Crystal; Symmetry; Case; experimental value; Method; Volume [Å³/atom]
Ba₃SrNb₂O₉; P3̄m1, #164; (0001) in-plane biaxial strain of -1.5%; unstrained Ba3SrNb2O9 (P63/mmc): volume = 16.33 Å³/atom (diffraction); PET-MAD-S 1.6 (machine-learned potential); 15